formula  symmetry  method  remark  result  expt.
monoclinic SbAs<sub>3</sub>Te<sub>6</sub>  P2<sub>1</sub>/m  r2SCAN+rVV10  -  elastic stiffness constant C<sub>44</sub> 5.4 GPa; elastic stiffness constant C<sub>55</sub> 9.6 GPa; elastic stiffness constant C<sub>66</sub> 23.6 GPa; elastic stiffness constant C<sub>15</sub> 3.6 GPa; elastic stiffness constant C<sub>25</sub> 4.3 GPa; elastic stiffness constant C<sub>35</sub> -4.1 GPa  -
rhombohedral Hf-Cr-Mn compound Hf<sub>2</sub>CrMn<sub>3</sub>  R-3m  r²SCAN  -  Hf-projected spin moment magnitude from a calculation with spin-orbit coupling 0.48 μB; Cr-projected spin moment magnitude from a calculation with spin-orbit coupling 2.60 μB; Mn-projected spin moment magnitude from a calculation with spin-orbit coupling 2.70 μB; net spin moment with SOC 3.57 μB per formula unit  -
Tl4Pm3HoS8  R-3m  r2SCAN+rVV10 shifted to the HSE06 gap  4f levels left out  theoretical E<sub>onset</sub> − E<sub>g</sub> 0.93 eV; direct-transition absorption onset at α = 10 × 10⁴ cm⁻¹ 3.77 eV; absorption coefficient at 589 nm from direct transitions 0.00 per μm; photovoltaic efficiency limit of a 0.5 μm film from direct optical transitions 3.3 %  -
monoclinic manganese scandium sulfide Mn<sub>3</sub>Sc<sub>3</sub>S<sub>8</sub>  C2/m  r²SCAN  -  splitting between the top valence band and the next same-spin band 0.08 eV  -
tetragonal Ru-Al compound RuAl<sub>3</sub>  P4<sub>2</sub>/mnm  r²SCAN  -  average Ru Bader charge -4.91 e; average Al Bader charge 1.64 e  -
monoclinic sodium barium molybdenum oxide NaBa<sub>3</sub>MoO<sub>6</sub>  C2/c  r2SCAN+U  -  E<sub>VBM</sub> − E<sub>VBM</sub>(opposite spin) 1.58 eV; energy separation between the spin-up and spin-down conduction band minima 0.43 eV  -
hexagonal Sr<sub>2</sub>Li<sub>3</sub>C<sub>6</sub>O<sub>6</sub>N<sub>6</sub>F  P6<sub>3</sub>/m  r²SCAN  -  occupation n_2p per F atom 5.8; fluorine 2p band centre (filled states only, valence band top at zero) -3.30 eV  -
orthorhombic La-Co compound La<sub>2</sub>Co  Pnma  r²SCAN  -  plasma energy 2.81 eV; rms electron group velocity at E<sub>F</sub> 3.04 ×10⁵ m/s; ρλ 20.4 ×10⁻¹⁶ Ω m²; lowest free-carrier plasma energy 2.70 eV; maximum plasma frequency 2.89 eV; product of resistivity and electron mean free path along the most favourable axis 18.8 ×10⁻¹⁶ Ω m²  -
trigonal Ti-Fe-Al compound Ti<sub>3</sub>Fe<sub>8</sub>Al  P3m1  r²SCAN  -  mean Bader basin volume V<sub>Bader</sub> of Ti 10.7 Å³; mean Bader basin volume V<sub>Bader</sub> of Fe 14.2 Å³; mean Bader basin volume V<sub>Bader</sub> of Al 11.1 Å³  -
monoclinic iridium antimonide IrSb<sub>2</sub>  P2<sub>1</sub>/c  GW (G0W0@r2SCAN)  -  theoretical E<sub>g</sub> (direct) 1.04 eV; quasi-particle pole strength at the valence band top 0.78; QP renormalization factor Z<sub>CBM</sub> 0.77; theoretical band gap including spin-orbit coupling 0.85 eV; theoretical E<sub>g</sub>^dir (with SOC) 1.05 eV  band gap 0.98 eV (polycrystal, from high-temperature transport measurements)
HfCu4Si2  P42/mnm  r²SCAN  metallic, and in good metals electrons carry most of the heat  K/G 2.28; longitudinal speed of sound 5.42 km/s; transverse speed of sound 2.85 km/s; mean sound speed 3.18 km/s; Debye temperature θ<sub>D</sub> 401 K; lower limit of lattice thermal conductivity 1.1 W/(m K)  -
tetragonal lanthanum iridium copper arsenide La<sub>2</sub>Ir<sub>4</sub>CuAs<sub>3</sub>  P-4m2  r²SCAN  -  D(E<sub>F</sub>) with spin-orbit interaction 0.35 per eV per atom  -
monoclinic zirconium nitride Zr<sub>5</sub>N<sub>2</sub>  C2/c  r²SCAN  -  ħω_p (intraband, unscreened) 2.17 eV; smallest principal value of unscreened ħω_p 2.02 eV; first (lowest) plasmon energy 16.79 eV; α<sub>s</sub> (opaque sample) 46 %; visible light transmittance of a 10 nm film 30 %; energy width ΔE of the hyperbolic window 0.00 eV  -
tetragonal Sr<sub>8</sub>SbAs<sub>5</sub>  I-4  HSE06  -  theoretical band gap 0.0 eV  -
Ba2AuZn  Amm2  r²SCAN  -  rigidity modulus 6.8 GPa; modulus of elasticity 18.7 GPa; Poisson ratio 0.37; calculated density 6.45 g/cc; bulk modulus 22.3 GPa; universal anisotropy index (5G_V/G<sub>R</sub> + K<sub>V</sub>/K<sub>R</sub> − 6) 0.95  -
Na4Cr2O8·3H2O  Fdd2  r²SCAN  -  average Na Bader charge 0.90 e; average Cr Bader charge 2.19 e; average O Bader charge -1.06 e; average H Bader charge 0.62 e  -
Y2Ni2Pt5Al  P4/mbm  r²SCAN  -  Ni atomic magnetic moment μ(Ni) 0.23 μB  -
monoclinic chromium zirconium telluride Cr<sub>2</sub>ZrTe<sub>4</sub>  C2/m  r2SCAN+rVV10  -  density of states at the Fermi level 0.37 per eV per atom  -
Rh2ZrIn  Fm-3m  r²SCAN  -  reflectivity at 450 nm 47 %; reflectivity at 550 nm 38 %; reflectivity at 633 nm 45 %; reflectivity at 650 nm 47 %  -
EuSnF7  P21/c  r²SCAN  -  occupation n_5p per Sn atom 0.7; tin 5p band centre (filled states only, valence band top at zero) -4.33 eV; occupation n_2p per F atom 5.6; fluorine 2p band centre (filled states only, valence band top at zero) -2.55 eV  -
tetragonal cesium rubidium iodide CsRbI<sub>2</sub>  P4/mmm  r²SCAN  -  r2SCAN E<sub>g</sub> w/o SOC 4.48 eV  -
Ca2FeVO6  P21/c  r2SCAN+U  -  magnetization M 0.0 μ_B/atom  -
monoclinic NiCuGe<sub>2</sub>O<sub>6</sub>  C2/c  r2SCAN+U  -  elastic stiffness constant C<sub>46</sub> 29.3 GPa  -
monoclinic thallium plutonium chloride TlPuCl<sub>4</sub>  C2/c  r2SCAN+rVV10  -  splitting between the top valence band and the next same-spin band 0.00 eV; ΔE to VB top of opposite spin 1.90 eV  -